* GaNH2 (P3m1): rev-vdW-DF2 computed direct gap Eg,dir 3.229 eV
* ordered ZnSe0.5Te0.5 (P3m1): HISS+SOC computed direct gap Eg,dir 1.512 eV, orientationally averaged effective hole mass (harmonic average) 0.284 m0; vs measured: ZnSe0.5Te0.5 (alloy, F-43m): band gap 2.3 eV
* ordered In0.75Al0.25As (R3m), in the unit cell of In3AlP4: PBEsol computed direct gap Eg,dir 0.571 eV
* 4H-ZnS (P63mc), uniaxial strain ε = +2% along [11-20]: r2SCAN+rVV10 computed direct gap Eg,dir 2.620 eV; vs measured: unstrained ZnS (4H, P63mc): band gap 3.85 eV
* Ga2Al3P3Sb2 (R3m): HSE06 computed direct gap Eg,dir 0.503 eV, orientationally averaged effective hole mass (harmonic average) 0.225 m0
* FrGaO2 (I-42d): HSE12 computed direct gap Eg,dir 5.019 eV
* YAgO2 (P63/mmc), at 16 GPa: SOGGA11-X computed direct gap Eg,dir 6.307 eV
* Be2Hg2STe3 (Pmm2): AM05 computed direct gap Eg,dir 0.209 eV
* Cs5AuO2Te (P4/mmm): HSE06 computed direct gap Eg,dir 2.240 eV
* Si3Ge2Sn (I-4m2), uniaxial strain ε = -2.4% along [001]: HSE06 computed direct gap Eg,dir 0.687 eV
* chalcopyrite ZnSnAs2 (I-42d): revTPSS (remark: doubtful: the gap is so narrow that the bands may be crossed or inverted) computed direct gap Eg,dir 0.061 eV; vs measured: band gap 0.7 eV (polycrystal, thermal gap from Arrhenius slope of high-temperature conductivity)
* MgZn3Se2Te2 (Pm): r2SCAN computed direct gap Eg,dir 1.442 eV
* TeO2 (P42/mbc): r2SCAN+D3(BJ) computed direct gap Eg,dir 3.931 eV; vs measured: TeO2 (alpha-TeO2 (paratellurite), P41212): smallest direct gap 3.79 eV (powder, diffuse reflectance spectroscopy)
* AgHgAsO4 (I-4): MGGAC computed direct gap Eg,dir 1.087 eV
* PbMgSeTe (R3m), on the lattice of PbCdSeTe: SCAN computed direct gap Eg,dir 1.208 eV
* Na2LiN9 (C2/m): PBEsol computed direct gap Eg,dir 4.040 eV
* ScAl2N3 (I-4m2): HSE06 computed direct gap Eg,dir 3.630 eV
* Al3PSb2 (I-4m2): B3PW91 computed direct gap Eg,dir 1.902 eV
* MgCd2ZnSe4 (R3m), in the unit cell of MgCd2ZnS4: r2SCAN+D4 computed direct gap Eg,dir 1.733 eV
* stannite-type Ag2ZnSnS4, (110) biaxial strain, ε = +0.5%: RS-DDH computed direct gap Eg,dir 1.424 eV
* Zn2Cd3SSe4 (Imm2): r2SCAN computed direct gap Eg,dir 1.346 eV
* ordered In0.4Ga0.6Sb (I-4m2): HSE06 computed direct gap Eg,dir 0.419 eV; vs measured: In0.4Ga0.6Sb (alloy, F-43m): band gap 0.4 eV (polycrystal, 300 K, electrical and optical)
* NbVO5 (Ama2), (001) biaxial strain, ε = +1.2%: HSE06 computed direct gap Eg,dir 3.470 eV
* SO2Cl2 (Fdd2), under 2 GPa: rVV10 computed direct gap Eg,dir 3.343 eV